Calculated properties

r2SCAN meta-GGA predicts that Na3RuF7 (space group Cm) has a highest spin moment of any atom of 1.640 Bohr magnetons.
HSEsol predicts that monoclinic HfZrVTe$_{6}$ (space group Cm, monoclinic) ((110)-layered antiferromagnetic order) has a highest spin moment of any atom of 2.027 Bohr magnetons.
r2SCAN meta-GGA gives rhombohedral CdCr$_{2}$VO$_{6}$ (space group R3, rhombohedral) (uniaxial strain ∥ [11$\bar{2}$0]: +1%) a highest spin moment of any atom of 2.578 Bohr magnetons and a uniaxial stress (tension positive) of 0.699 GPa.
BEEF-vdW gives alpha-oxygen (space group C2/m, monoclinic) (uniaxial strain ∥ [010]: +2%) a highest spin moment of any atom of 0.821 Bohr magnetons, an energy relative to the unstrained structure of -0.110 meV atom⁻¹ and a uniaxial stress (tension positive) of 0.120 GPa.
r2SCAN meta-GGA predicts that rhombohedral KSmO$_{2}$ (space group R$\bar{3}$m, rhombohedral) (remark: doubtful: the run may have ended in a false, metastable or unconverged electronic or spin state) has a highest spin moment of any atom of 4.841 Bohr magnetons.
HSE03 gives FeSbO4 (space group I41md) (-1.2% biaxial strain in the (001) plane) (remark: doubtful: the result may have an error that comes from the set-up or the analysis) a highest spin moment of any atom of 4.147 Bohr magnetons.
As measured, Cr2O3 (R-3c) has an ordered moment of 2.8 μB (for Cr, 4.2 K). r2SCAN meta-GGA predicts that orthorhombic chromia (space group Immm, orthorhombic) (spin spiral, turn angle 120°) has a highest spin moment of any atom of 2.383 Bohr magnetons and an E − E(FM start) of -32.32 meV per Cr atom.
DFT (PBEsol) predicts that rutile vanadium dioxide (↑↓↑↓ spin order) (remark: doubtful) has a highest spin moment of any atom of 0.000 Bohr magnetons.
DFT (PBEsol) predicts that monoclinic Li$_{2}$NiBr$_{5}$ (space group Cm, monoclinic) (ε$_{biax}$ = +1.6% in the (010) plane) has a highest spin moment of any atom of 0.308 Bohr magnetons, an energy relative to the unstrained structure of 0.781 meV atom⁻¹ and a mean in-plane stress (negative in compression) of 0.351 GPa.
r2SCAN meta-GGA gives tetragonal Na$_{2}$MnSnSe$_{4}$ (space group I$\bar{4}$, tetragonal) (uniaxial strain ∥ [001]: -2.4%) a highest spin moment of any atom of 4.300 Bohr magnetons.
When FeBr3 (R-3) is measured, the ordered moment is 4.9 μB (single crystal, for Fe, 4.8 K, single-crystal neutron diffraction). DFT-LDA gives rhombohedral iron(III) bromide (space group R$\bar{3}$, rhombohedral) a highest spin moment of any atom of 3.761 Bohr magnetons.
DFT (PBEsol) predicts that triclinic Li$_{2}$PbMnCl$_{6}$ (space group P$\bar{1}$, triclinic) (spin spiral, turn angle 120°) has a highest spin moment of any atom of 4.276 Bohr magnetons and a relative total energy (ferromagnetic start = 0) of -4.091 meV per Mn atom.
HSE06 hybrid DFT predicts that monoclinic Mn$_{3}$AsCl$_{2}$Br (space group Pm, monoclinic) (ε$_{biax}$ = -1.5% in the (010) plane) has a highest spin moment of any atom of 4.544 Bohr magnetons.
HSE06 hybrid DFT predicts that GdNdO2 (space group R-3m) has a highest spin moment of any atom of 6.912 Bohr magnetons.
Measurements on unstrained MnGeO3 (R-3) find an ordered moment of 4.6 μB (for Mn, 4.2 K, time-of-flight neutron powder diffraction). r2SCAN meta-GGA predicts that manganese metagermanate ilmenite (ε$_{biax}$ = -1.5% in the (0001) plane) has a highest spin moment of any atom of 4.494 Bohr magnetons, an energy relative to the unstrained structure of 6.320 meV atom⁻¹ and a mean in-plane stress (negative in compression) of -6.235 GPa.
DFT (PBEsol) gives Sr8TiRuO12 (space group R-3) a highest spin moment of any atom of 1.363 Bohr magnetons.
B1WC predicts that CsK2MnSe4 (space group I-42m) (spins 120° spiral) has a highest spin moment of any atom of 2.445 Bohr magnetons and a relative total energy (ferromagnetic start = 0) of -9.031 meV per Mn atom.
Experiment gives unstrained NiPS3 (C2/m) an ordered moment of 1.05 μB (for Ni, by neutron diffraction). rev-vdW-DF2 predicts that NiPS3 (space group C2/m) (+3% uniaxial strain along [100]) has a highest spin moment of any atom of 1.050 Bohr magnetons, an energy relative to the unstrained structure of 6.249 meV atom⁻¹ and a uniaxial stress (tension positive) of 3.736 GPa.
HSE06 hybrid DFT gives MnHg3Se4 (space group P-43m) (spins ferromagnetic) a highest spin moment of any atom of 4.440 Bohr magnetons.
Experiment gives unstrained MnB2 (P6/mmm) an ordered moment of 2.6 μB (powder, for Mn, neutron diffraction). HISS predicts that AlB2-type manganese diboride (+1.12% shear deformation between [1$\bar{1}$00] and [0001]) (remark: doubtful: the result may have an error that comes from the set-up or the analysis) has a highest spin moment of any atom of 3.646 Bohr magnetons.
In the lab, unstrained SrMnSb2 (orthorhombic Pnma) shows an ordered moment of 4 μB (single crystal, for Mn, 80 K, single-crystal neutron diffraction). TPSS gives tetragonal SrMnSb$_{2}$ (space group P4/nmm, tetragonal) ((001) in-plane biaxial strain of +1.5%, no out-of-plane cell relaxation) a highest spin moment of any atom of 3.861 Bohr magnetons.
DFT (PBEsol) gives Na2AlNiO4 (space group P2/m) (remark: not the ground state) a highest spin moment of any atom of 0.763 Bohr magnetons.
r2SCAN meta-GGA gives trirutile copper(II) tantalate (uniaxial strain ∥ [110]: -4.5%) a highest spin moment of any atom of 0.728 Bohr magnetons, an energy relative to the unstrained structure of 10.02 meV atom⁻¹ and a uniaxial stress (tension positive) of -10.14 GPa.
M05-2X predicts that orthorhombic GdCN$_{2}$F (space group Cmcm, orthorhombic) has a highest spin moment of any atom of 6.986 Bohr magnetons.